DFT results

formula; symmetry; case; theory; result; experimental value
Ga2S3; No. 109; -; r2SCAN; formation energy per atom -0.80 eV per atom; Ga2S3 (Cc): formation enthalpy = -516 kJ/mol (298 K, thermochemical tables)
Ti2NbRu6Al3; C2/m; neutral Al-on-Ti antisite, 24-atom cell, from the pure elements; PBEsol; energy of formation 0.49 eV; -